Calculated properties

Task: estimate the PBE+D3(BJ) result for NbSSe (No. 160).
Answer: D_calc 5.696 g/cm^3, average nearest-neighbor distance ⟨dNN⟩ 2.507 Å, unit cell dimension a 3.359 Å, lattice constant c 18.25 Å and average of the 6 shortest interatomic distances from the Nb site 2.531 Å

Task: estimate the LDA result for iron selenide (FeSe) (No. 129) (-1% equibiaxial strain in (001)) (remark: doubtful).
Answer: theoretical band gap Eg 0.00 eV

Task: estimate the PBE result for calcium carbonate (CaCO3) (No. 62).
Answer: unit cell dimension a 6.668 Å, b 8.522 Å, lattice constant c 4.543 Å, D_calc 2.575 g/cm^3, average nearest-neighbor distance ⟨dNN⟩ 1.515 Å and shortest C–neighbor distance in the first coordination shell 1.292 Å
When it is measured, a = 5.742, b = 4.961, c = 7.97 Å (diffraction, on the paper's own axes) and the density is 2.95 g/cm³ (aragonite).

Q: What does PBEsol give for AuMnSb (No. 129) (remark: not the ground state)?
A: The atomic volume is 20.2 Å³/atom.
Measurements on AuMnSb (F-43m) find a volume of 21.58 Å³/atom (diffraction).